{"formula": "SmAg2In", "sg": "I4/mmm", "experimental value": "SmAg2In (Fm-3m): volume 21.45 Å³/atom (diffraction)", "xc": "HISS", "volume [Å³ per atom]": 22.0}
{"formula": "tetragonal KNbO3", "case": "-3% [001] uniaxial strain", "xc": "optB88-vdW", "remark": "doubtful", "lowest optical phonon frequency at Γ (imaginary shown as negative) [cm⁻¹]": -214.1}
{"formula": "lanthanum palladium lead silicide (LaPdPb2Si)", "sg": "I4mm", "xc": "r2SCAN", "formation enthalpy [eV per atom]": -0.49}
{"formula": "HfSi4C5", "sg": "Cm", "case": "at the lattice parameters of GeSi4C5", "xc": "PET-OMat-S (machine-learned potential)", "remark": "doubtful: a control may not isolate what it is meant to, or may not be quite as described; without LO-TO splitting", "highest-frequency Γ mode without LO–TO splitting [cm⁻¹]": 934}
{"formula": "Hf-Ni compound Hf5Ni3", "sg": "P4/mmm", "xc": "PET-OMat-S (machine-learned potential)", "lowest optical phonon frequency at Γ (imaginary shown as negative) [cm⁻¹]": 40.71}
{"formula": "potassium rhodium selenide (KRhSe2)", "sg": "R-3m", "xc": "r2SCAN", "formation enthalpy [eV per atom]": -0.87}
{"formula": "Ta-Al-Pt compound TaAlPt3", "sg": "Cmcm", "case": "at the lattice parameters of TaAlRu3", "xc": "SevenNet-0 (machine-learned potential)", "lowest optical phonon frequency at Γ (imaginary shown as negative) [cm⁻¹]": -53.11}
{"formula": "AuS2Br", "sg": "C2221", "xc": "HSE06+D3", "length of lattice vector a [Å]": 8.380, "cell parameter along the b axis [Å]": 11.62, "lattice parameter c [Å]": 4.436, "crystallographic density Dx [g cm⁻³]": 5.245, "average nearest-neighbor distance [Å]": 2.191}
{"formula": "K2Sn2Se5S", "sg": "P1", "xc": "r2SCAN", "lowest optical phonon frequency at Γ (imaginary shown as negative) [cm⁻¹]": 46.33, "⟨ε∞⟩": 5.618, "directionally averaged long-wavelength refractive index": 2.370}
{"formula": "tantalum ruthenium nitride (Ta3RuN4)", "sg": "P-6m2", "xc": "PBEsol", "remark": "without LO-TO splitting", "highest-frequency Γ mode without LO–TO splitting [cm⁻¹]": 640}
{"formula": "molybdenum gallium antimonide (MoGaSb)", "sg": "I4mm", "xc": "PET-OMAD-S (machine-learned potential)", "formation enthalpy [eV per atom]": -0.07}
{"formula": "lutetium titanium indium carbide (LuTi2InC)", "sg": "P4/mmm", "xc": "PBEsol+DMFT", "long-time d-shell moment in the paramagnet (maximum over sites) [Bohr magnetons]": 0.252, "largest instantaneous d-electron local moment [Bohr magnetons]": 1.606, "mass enhancement m*/m": 1.271}